Nb₃Al₂Li₃O₁₂ (R3) | r2SCAN | calculated band gap 3.59 eV
ZrPbCl₂ (P-6m2) | r²SCAN+rVV10 | density 5.85 g/cm³ | energy above competing phases 149 meV/atom | cohesive energy 4.31 eV/atom | states at Fermi level 0.23 per eV per atom
Al₂CdSe₄ (Fd-3m) | HSE06 | volume 22.8 Å³ per atom [experimental value: Al2CdSe4 (I-4): volume 25.20 Å³/atom (diffraction)]
TaBeB (P-6m2) | PBEsol | phonon-limited resistivity at 300 K along the best direction 13.95 μΩ cm | ratio of the highest to the lowest resistivity by direction 1.13 | phonon-limited resistivity at 77 K by Ziman's formula 1.64 μΩ cm | rise of the phonon-limited resistivity with temperature at 300 K 0.46 % per K | Drude lifetime of the electrons at 300 K 111.0 fs | plasma energy in PBEsol 1.71 eV